Computed values

compound & symmetry & system & observed & theory & result \\
\hline
2H-VTe$_{2}$ & P6$_{3}$/mmc & two-dimensional crystal, 1L & VTe2 (P-3m1): work function = 4.7 eV (film, 1 layer, (001) face, 300 K, synchrotron photoemission) & DFT (LDA) & work function 5.3 eV \\
Sr4Al3GaGe4 & P-6m2 & - & - & SevenNet-l3i5 (machine-learned potential) & bulk modulus 43 GPa \\